Ga3 N1 P2 (Cmc21, no. 36); DFT-LDA; mean electron effective mass 0.35 m_e
Se1 Te1 Zr1, 2D sheet; GGA-PBE; formation energy -0.99 eV/atom
C2 Si1 Ti1 (R3m, no. 160); GGA-PBE; bulk modulus 180 GPa
C6 Mo1 Ta5 (C2/m, no. 12); optB88-vdW; formation energy -0.61 eV/atom
Ga1 In1 Te4 Zn1 (C2, no. 5), ε_biax = +1.5% in the (001) plane; PET-OMat-S (machine-learned potential); volume 34.2 Å³/atom
Rb5Hg3 (P3m1); RPBE; computed band gap 0.00 eV
N4 Nb3 Ta1 (Pmm2, no. 25), +3% [010] uniaxial strain, lateral dimensions fixed; GGA-PBE (remark: doubtful); mean electron effective mass 0.28 m_e
Cs2 Cu2 Se4 Ti1 (P42/mcm, no. 132), P = 2 GPa; GGA-PBEsol; volume 25.0 Å³/atom; vs experimental value: Cs2 Cu2 Se4 Ti1 (P42/mcm) at ambient pressure: volume = 27.08 Å³/atom (153 K, diffraction)
As1 Nb2 P1 (Imm2, no. 44), +1% axial strain in the [100] direction; MACE-MPA-0 (machine-learned potential); energy relative to the unstrained cell 1.333 meV/atom; uniaxial stress, positive in tension 2.560 GPa
Ga2AlAs3 (I-4m2); r2SCAN+D3(BJ); mean electron effective mass 0.09 m_e
YScAl2N4 (P2/m), -1% biaxial strain in the (001) plane; optB88-vdW; energy relative to the unstrained cell 3.414 meV/atom; mean in-plane stress, positive in tension -5.172 GPa
Ge1 O8 Si3 (C2, no. 5); MACE-MPA-0 (machine-learned potential); formation energy -2.68 eV/atom
anatase TiO2 (I41/amd, no. 141), ε_biax = -3% in the (110) plane; GGA-PBEsol; lowest optical phonon at the zone centre (negative if imaginary) 133.9 cm⁻¹
B1 N6 Sc2 Y3 (P2/m, no. 10); PET-OMat-S (machine-learned potential); volume 12.7 Å³/atom
Au6 Cs4 S5 (P31m, no. 157), -1% axial strain in the [11-20] direction; GGA-PBEsol; mean transverse strain 0.423 %
As1 Bi1 (R3m, no. 160), in the BiSb lattice; PET-OMAD-S (machine-learned potential); lowest optical phonon at the zone centre (negative if imaginary) 95.57 cm⁻¹
In1 N4 Sc3 (C2/m, no. 12), ε_biax = -0.8% in the (100) plane; GGA-PBE; volume 11.8 Å³/atom
Ca1 I6 Pb2 (P3m1, no. 156), ε_biax = -0.75% in the (0001) plane; HSE06@PBE; computed band gap 3.00 eV
cubic Ni4N; PW91; volume 10.4 Å³/atom
fcc Au; PET-MAD-S 1.6 (machine-learned potential); bulk modulus 118 GPa; vs experimental value: bulk modulus = 173 GPa
Co8 Nb3 Ti1 (P-4m2, no. 115); DFT-LDA; density of states within about 0.4 eV of the Fermi level 1.547 states/eV per atom; spin polarisation near the Fermi level -1.61 %; largest spin moment on one atom 0.071 μB
Co1 Ir7 Sc4 (C2/m, no. 12); GGA-PBE (remark: doubtful: it includes the strain energy of another functional's geometry); formation energy -0.71 eV/atom
zinc-blende HgSe (F-43m); DFT-LDA; longitudinal speed of sound in a polycrystal 3.050 km/s; transverse speed of sound in a polycrystal 1.321 km/s; elastic Debye temperature 146.4 K; vs experimental value: Debye temperature = 151 K (from elastic constants, 10 MHz pulse-echo elastic constants)
Hf1 Nb2 O8 V1 (Cmmm, no. 65), +1.6% [001] uniaxial strain, lateral dimensions fixed; GGA-PBEsol (remark: doubtful: the average over energy may be far from the value at the Fermi level itself, and can even change the other way); density of states within about 0.4 eV of the Fermi level 0.406 states/eV per atom
S1 Se1 W1 (P-3m1, no. 164); GFN1-xTB (tight binding); shear modulus (Hill average) 38.44 GPa; Young's modulus (Hill average) 94.75 GPa; elastic constant C11 194.0 GPa; elastic constant C12 29.73 GPa; elastic constant C13 13.51 GPa
Se1 Te1 W1, 2D sheet, biaxial strain ε∥ = +1.2%; GGA-PBEsol; electron affinity 3.74 eV
Ge2 N4 Sb1 Tl1 (I-4, no. 82), in the TlYGe2N4 lattice; GGA-PBEsol; mean distance to the nearest neighbour 2.020 Å; mean distance from the Sb site to its 4 nearest neighbours 2.404 Å
RuCu2Al (R-3m); PW91; computed band gap 0.00 eV
Gd1 Y1 (R-3m, no. 166); GGA-PBE (remark: not the ground state); volume 32.4 Å³/atom
Mg3ZnO4 (C2/m), C2/m order with 46% unlike pairs; DFT-LDA; energy relative to the C2/m order with 42% unlike pairs -0.999 meV/atom
Al2 La1 Lu1 O6 (P-3m1, no. 164), P = 3 GPa; GGA-PBEsol; volume 12.1 Å³/atom
Au1 La2 Pb3 Si3 (Amm2, no. 38), P = 1 GPa; GGA-PBE; computed band gap 0.00 eV